Computed values

crystal	symmetry	case	method	theoretical VBM–CBM gap [eV]	experiment
In3Al3SeSTe4	Cm	-	r²SCAN+D3(BJ)	1.55	-
In2Te3 (diindium tritelluride)	R-3c	(10-11) facet, film 9.2 angstroms in thickness	WC	0.43	bulk In2Te3 (F-43m): band gap = 1.0 eV (298 K)
AlB2-type WB2	P6/mmm	-	r²SCAN-L	0.00	WB2 (P63/mmc): band gap = 0 eV (metallic, no gap)
CsSrCl3 (cesium strontium chloride)	P4/mbm	(100) facet, film 15.5 angstroms in thickness	MS1	5.43	-